PBE+D3(BJ) gives ordered InSe<sub>0.5</sub>S<sub>0.5</sub> in P-3m1, #164 (P3m1 atomic arrangement with 0% mixed pairs) an average volume per atom of 27.9 Å³ per atom.
r2SCAN predicts that ordered CdSnAs<sub>0.5</sub>P<sub>1.5</sub> in Fmm2, #42 has an average volume per atom of 26.1 Å³ per atom.
In the lab, Sr2GaTaO6 (I4/m) shows a volume of 12.27 Å³/atom (298 K, diffraction). PBE gives Sr2GaTaO6 in C2/m an average volume per atom of 12.7 Å³ per atom.
PBE predicts that PdNi3Si4 in Pm (+2.25% biaxial strain in the (100) plane) has an average volume per atom of 13.3 Å³ per atom.
Experimentally, unstrained WP2 (Cmc21) has a volume of 14.64 Å³/atom (diffraction). PBE predicts that tungsten diphosphide in Cmc2<sub>1</sub>, #36 (under uniaxial strain of +1% in the [010] direction) has an average volume per atom of 15.0 Å³ per atom.
Experimentally, Pd (Fm-3m) has a volume of 14.71 Å³/atom (diffraction). PET-OMat-S (machine-learned potential) gives hcp palladium an average volume per atom of 15.4 Å³ per atom.
PBE+U predicts that CrMn<sub>4</sub>O<sub>8</sub> in C2/m, #12 has an average volume per atom of 12.2 Å³ per atom.
As measured, AgInSe2 (I-42d) has a volume of 27.00 Å³/atom (diffraction). PBEsol predicts that silver indium diselenide in R-3m, #166 has an average volume per atom of 21.7 Å³ per atom.
Stillinger-Weber (force field) predicts that Cd3SSeTe in P1 (Cm order with 71% unlike pairs) has an average volume per atom of 28.6 Å³ per atom.
PBE predicts that ZrNb3 in Cmmm has an average volume per atom of 19.2 Å³ per atom.
MACE-MPA-0 (machine-learned potential) predicts that VTi<sub>2</sub>Hf<sub>2</sub>N<sub>5</sub> in I4/mmm, #139 ((001) biaxial strain, ε = +2%) has an average volume per atom of 10.7 Å³ per atom.
PBEsol gives Zn<sub>2</sub>MgSe<sub>3</sub> in Imm2, #44 (under uniaxial strain of +4.5% in the [001] direction) an average volume per atom of 23.8 Å³ per atom.
LDA gives B2 CoTi in Pm-3m, #221 (under uniaxial strain of -2.25% in the [111] direction) (remark: doubtful) an average volume per atom of 12.1 Å³ per atom.
r2SCAN gives ordered In<sub>0.5</sub>Ga<sub>0.5</sub>AlO<sub>3</sub> in R3, #146 an average volume per atom of 9.8 Å³ per atom.
PET-OMAD-S (machine-learned potential) gives ordered Sc<sub>0.5</sub>Ga<sub>0.5</sub>N in R-3m, #166 an average volume per atom of 10.3 Å³ per atom.
As measured, ZnPt (P4/mmm) at ambient pressure has a volume of 14.40 Å³/atom (diffraction). CHGNet 0.3.0 (machine-learned potential) predicts that L10 ZnPt in P4/mmm, #123 (at 9 GPa) (remark: doubtful: it relaxed to a cell whose proportions differ from the given one's by over 8%) has an average volume per atom of 14.1 Å³ per atom.